Simulation summary

Compound & Symmetry & Case & Method & Remark & Result & lab value \\
\hline
CsH & Pm-3m & - & r²SCAN+rVV10 & - & mean Bader atomic volume of cesium 35.2 Å3; mean Bader atomic volume of hydrogen 18.1 Å3 & - \\
Ag1 Ga2 Mg3 & P4/mmm & - & r2SCAN & - & λ at the reflectance dip 510 nm; reflectance R(λ$_{dip}$) 68 % & - \\
Ba4LaCrTi4O15 & Cmmm & - & r²SCAN+U & - & Ba 5p orbital occupancy per atom 5.9; DOS-weighted average of E − E$_{VBM}$ over occupied Ba 5p states -10.74 eV; La 5d orbital occupancy per atom 1.1; DOS-weighted average of E − E$_{VBM}$ over occupied La 5d states -3.22 eV; La 4f orbital occupancy per atom 0.2; DOS-weighted average of E − E$_{VBM}$ over occupied La 4f states -2.18 eV & - \\
C$_{10}$H$_{10}$Cl$_2$N$_6$O$_2$Zn & P2$_1$/m & - & r²SCAN + spin-orbit coupling & - & spin-orbit-induced spin splitting in the valence band 0.00 meV; linear-in-k valence-band spin-splitting parameter 0.00 eV Å; conduction-band spin splitting 0.00 meV; spin-splitting strength α in the conduction band 0.00 eV Å & - \\
Sb3 Sc6 Se2 Te1 & C2/m & - & r2SCAN & - & V$_{zz}$ at the Te nucleus -3.30 ×10²¹ V/m²; (V$_{xx}$ − V$_{yy}$)/V$_{zz}$ at the Te site 0.05; V$_{zz}$ at the Se nucleus -1.60 ×10²¹ V/m²; (V$_{xx}$ − V$_{yy}$)/V$_{zz}$ at the Se site 0.30 & - \\
Cu1 Ir1 Zr4 & I422 & - & r2SCAN & - & cell volume per atom 19.5 Å³ per atom & - \\
C$_{25}$H$_{27}$N$_3$O$_4$ & P1 & - & r²SCAN+rVV10 shifted to the HSE06 gap & - & refractive index in the long-wavelength limit 1.73; optical permittivity ε$_{opt}$ 2.98; optical constant n at 589 nm 1.77; Δn (long-wavelength limit) 0.197; Δn at 589 nm 0.224; Abbe number V$_d$ 20 & - \\
Au2 Cs1 O1 Rb6 & P1 & - & r2SCAN & - & Fermi-level density of states 0.44 per eV per atom & - \\
Ag1 Nb1 S4 Tl2 & Fddd & - & r²SCAN+rVV10 & - & calculated direct band gap 2.08 eV; calculated electronic band gap E$_g$ with SOC included 2.00 eV & - \\
Br8 N1 Os2 & C2/m & - & r²SCAN+rVV10 & - & E_above_hull 23 meV atom⁻¹; cohesive energy 3.26 eV/atom; ρ 5.31 g/cm3; formation energy with SOC -0.182 eV/atom & - \\
Ge1 Ni2 O6 Sc1 & P1 & - & r²SCAN+U & - & B/G 2.19; longitudinal sound velocity 7.73 km s⁻¹; shear sound velocity 4.12 km s⁻¹; v$_m$ 4.60 km s⁻¹; Debye temperature 637 K; minimum lattice thermal conductivity κ$_{min}$ 1.9 W/(m·K) & - \\
Cu1 Hf1 In2 & P4/mmm & - & r2SCAN & - & magnitude of the Cu quadrupole coupling constant 11.7 MHz; position of the highest-frequency peak in the copper NQR spectrum 5.84 MHz; V$_{zz}$ at the In nucleus 15.3 ×10²¹ V/m²; (V$_{xx}$ − V$_{yy}$)/V$_{zz}$ at the In site 0.30; magnitude of the In quadrupole coupling constant 285 MHz; position of the highest-frequency peak in the indium NQR spectrum 47.1 MHz & - \\
Sm2O3 & Ia-3 & - & r2SCAN & - & cell volume per atom 16.3 Å³ per atom & volume 16.25 Å³/atom (diffraction) \\
Ga1 Mn1 Pd2 & I4/mmm & - & r2SCAN & - & calculated E$_g$ 0.00 eV & - \\
Hf1 Mn1 & Pm$\bar{3}$m & - & r2SCAN & - & Hf 5d orbital occupancy per atom 3.2; band center ε_5d − E$_F$ of occupied Hf states -2.04 eV; Mn 3d orbital occupancy per atom 5.7; band center ε_3d − E$_F$ of occupied Mn states -2.51 eV & - \\
Cu1 Ni1 O7 P2 & P$\bar{1}$ & - & r²SCAN+U shifted to the HSE06 gap & - & refractive index (589 nm, 32° from c) 1.68; refractive index at 589 nm nearly normal to the ac plane 1.81; refractive index n at 31° from [100] (λ = 589 nm) 1.83 & - \\
Na3IrCl7 & Cm & - & r²SCAN+rVV10 & - & E_above_hull 82 meV atom⁻¹; cohesive energy 3.25 eV/atom; ρ 2.85 g/cm3; formation energy with SOC -1.425 eV/atom; E$_{coh}$ (SOC) 3.17 eV/atom & - \\
CoNiRh2 & I-4m2 & - & r2SCAN & metallic, and in good metals electrons carry most of the heat & B/G 2.43; longitudinal sound velocity 5.74 km s⁻¹; shear sound velocity 2.96 km s⁻¹; v$_m$ 3.31 km s⁻¹; Debye temperature 424 K; minimum lattice thermal conductivity κ$_{min}$ 1.2 W/(m·K) & - \\
TeSeO4 & Pmmn & - & r²SCAN+rVV10 & - & nearest-neighbour bond length d(Se–O) 1.70 Å; nearest-neighbour bond length d(Te–O) 1.87 Å & - \\
Au3 In1 Pd1 & Cmcm & - & r2SCAN & - & elastic constant C$_{44}$ 52.6 GPa; elastic constant C$_{55}$ 53.3 GPa; elastic constant C$_{66}$ 23.2 GPa & - \\
Sb2TeCl & R-3m & - & r²SCAN+rVV10 & - & first-neighbor distance r(Sb–Sb) 2.88 Å; nearest-neighbour bond length d(Sb–Cl) 2.89 Å; nearest-neighbour bond length d(Sb–Te) 2.96 Å & - \\
Bi1 Sb1 Sn4 & Pmmm & - & r²SCAN+rVV10 & - & first-neighbor distance r(Bi–Bi) 3.08 Å; first-neighbor distance r(Sb–Sb) 3.08 Å; first-neighbor distance r(Sn–Sn) 3.08 Å & - \\
In1 Ir2 U2 & P4/mbm & - & r2SCAN & - & In 5s orbital occupancy per atom 1.1; band center ε_5s − E$_F$ of occupied In states -5.83 eV; In 5p orbital occupancy per atom 1.9; band center ε_5p − E$_F$ of occupied In states -2.67 eV & - \\
Th5GeS4 & Immm & - & r2SCAN & - & calculated electronic band gap E$_g$ with SOC included 0.00 eV & - \\
SnRuS & P21/c & - & r2SCAN & - & ε$_2$ at 0.5 eV excluding the intraband (Drude) term 75; ε$_2$ at 0.75 eV excluding the intraband (Drude) term 36; ε$_2$ at 1 eV excluding the intraband (Drude) term 24; ε$_2$ at 1.25 eV excluding the intraband (Drude) term 17; ε$_2$ at 1.5 eV excluding the intraband (Drude) term 11; ε$_2$ at 2 eV excluding the intraband (Drude) term 14 & - \\
C$_{10}$H$_{12}$BrNO$_3$S & P2$_1$ & - & r²SCAN+rVV10 & - & electron effective mass m$_n$* (density of states) 9.2 m_0; effective density of states for electrons at room temperature 7e+20 cm⁻³; energy of the next conduction band above the lowest one 0.00 eV; hole eff. mass 4.6 m_0; m*$_{DOS}$,h 6.9 m_0; hole effective density of states (Nv) at room temperature 4.5e+20 cm⁻³ & - \\
PtCuAu3 & C2/c & - & r2SCAN & - & σ$_{abs}$/V for a small spherical nanoparticle in water at λ = 400–700 nm 22 μm²/μm³; σ$_{abs}$/V for a small spherical nanoparticle in water at λ = 700–1350 nm 5.1 μm²/μm³ & - \\
TaW2 & Fmmm & - & r2SCAN & - & Fermi-level density of states 0.41 per eV per atom & - \\
Cu6 In1 Y12 & Im$\bar{3}$ & - & r2SCAN & - & σ$_{abs}$/V for a small spherical nanoparticle in water at λ = 400–700 nm 23 μm²/μm³; σ$_{abs}$/V for a small spherical nanoparticle in water at λ = 700–1350 nm 5.4 μm²/μm³ & - \\
Nd2 Pr1 Rb3 S6 & C2/m & - & r²SCAN+rVV10 & - & mean atoms-in-molecules (AIM) charge on Rb 0.80 e; mean atoms-in-molecules (AIM) charge on Pr 1.97 e; mean atoms-in-molecules (AIM) charge on Nd 1.96 e; mean atoms-in-molecules (AIM) charge on S -1.38 e & - \\
Ag6 F12 Ru1 & R$\bar{3}$ & 99Ru Mössbauer spectrum & r2SCAN & - & Ru isomer shift relative to Ru metal -0.23 mm/s; Ru quadrupole coupling constant 0.45 mm/s; V$_{zz}$ at the Ru nucleus 5.83 ×10²¹ V/m²; (V$_{xx}$ − V$_{yy}$)/V$_{zz}$ at the Ru site 0.00 & - \\
Ce1 Cu1 Eu1 Se2 Te1 & Cmcm & - & r²SCAN+rVV10 & - & saturation magnetisation μ_0M_s 0.56 T & - \\